DFT results

1. SrBi2ZrO6 in R3, Ge replacing Bi (Ge_Bi) (site 2 of 2), 1 in 8: HISS calculated widest DOS gap near the Fermi level EF 2.745 eV, calculated energy separation between the highest filled and lowest empty states 2.745 eV, M_tot per cell 1 Bohr magnetons, maximum site-projected spin moment 0.142 Bohr magnetons
2. InSbCl6 in P312, neutral He interstitial, 24-atom cell: HISS calculated widest DOS gap near the Fermi level EF 4.155 eV, calculated energy separation between the highest filled and lowest empty states 4.155 eV
3. LaBiO2Te in I4mm, Ge substituting for Bi, 1 in 5: r2SCAN (remark: doubtful: the moment doesn't fit the electron count, so bands are partly filled on this k-mesh) calculated widest DOS gap near the Fermi level EF 1.490 eV, calculated energy separation between the highest filled and lowest empty states 0.000 eV
4. Ti5Pt4NiGe5 in Cm, neutral Ni-on-Ge antisite defect (Ni_Ge) (site 1 of 5), 45-atom cell: PBEsol calculated widest DOS gap near the Fermi level EF 0.699 eV, calculated energy separation between the highest filled and lowest empty states 0.000 eV
5. orthorhombic SiSe2 in Ibam, Li substituting for Si, 1 in 12: HSE06+D3(BJ) calculated widest DOS gap near the Fermi level EF 1.731 eV, calculated energy separation between the highest filled and lowest empty states 0.289 eV, M_tot per cell 3 Bohr magnetons, maximum site-projected spin moment 0.421 Bohr magnetons; vs measured: undoped SiSe2 (phase not stated): band gap = 2.4 eV
6. FeAs2O in Pmc21: GAM (remark: doubtful) calculated widest DOS gap near the Fermi level EF 0.466 eV
7. red lead in Pbam, Li replacing Pb (Li_Pb) (site 1 of 2), 1 in 12: HSE06 calculated widest DOS gap near the Fermi level EF 1.082 eV, calculated energy separation between the highest filled and lowest empty states 0.000 eV; vs measured: undoped Pb3O4 (P42/mbc): band gap = 2.1 eV (powder, optical)
8. Rb4AuICl2 in P2/m, Te substituting for Cl (site 2 of 2), 1 in 8: N12 calculated widest DOS gap near the Fermi level EF 2.799 eV, calculated energy separation between the highest filled and lowest empty states 0.000 eV